Computed values

monoclinic SrVO<sub>2</sub>(PO<sub>4</sub>) (P2<sub>1</sub>/c, monoclinic) / r²SCAN / V/N: 12.7 Å³/atom [experiment: volume 12.65 Å³/atom (diffraction)]
cubic Li<sub>2</sub>CaSi (Fm-3m, cubic) / PBEsol / V/N: 17.2 Å³/atom